Simulation summary

Task: estimate the PBE result for cotunnite (PbCl2) (+4.5% biaxial strain parallel to (001)).
Answer: computed VBM–CBM gap 3.68 eV
As measured, PbCl2 (Pnma) has a band gap of 4.86 eV (probably a direct gap, at an unstated temperature, from optical spectra, on microcrystals embedded in NaCl).

Q: What does PBE+U give for LiMnAsO4 [Pnma]?
A: The unit cell dimension a is 10.90 Å, the lattice constant b is 6.235 Å and the c-axis length is 4.993 Å.